Calculated properties

NaY2CuS4 (Cmcm)
functional: r2SCANh
calculated energy band gap: 1.8 eV

CuAu-ordered AlGaAs2, +3% axial strain along [100] at fixed cross-section
functional: HSE06@PBE
calculated energy band gap: 1.5 eV

B20 RuGe (P213)
functional: r2SCAN meta-GGA
calculated energy band gap: 0.2 eV
experiment: band gap = 0.15 eV (B20 cubic, ceramic, electrical resistivity)

orthorhombic NbTaP2 (Pmm2)
functional: r2SCAN meta-GGA
calculated energy band gap: 0.0 eV

rhombohedral AlGaO3 (R3c), -1% uniaxial deformation along [0001]
functional: HSE06@PBE
calculated energy band gap: 5.4 eV
experiment: AlGaO3 (alloy, R-3c): band gap = 6.45 eV (film, XPS energy-loss onset)

GaInSe2, freestanding sheet, ε_biax = -1.5% in plane
functional: DFT (PBE)
calculated energy band gap: 1.7 eV

GaS, sheet
functional: PBE+D3(BJ)
calculated energy band gap: 2.5 eV

Cu2Co3Ni3 (R-3m), at 10 GPa
functional: DFT (PBE)
calculated energy band gap: 0.0 eV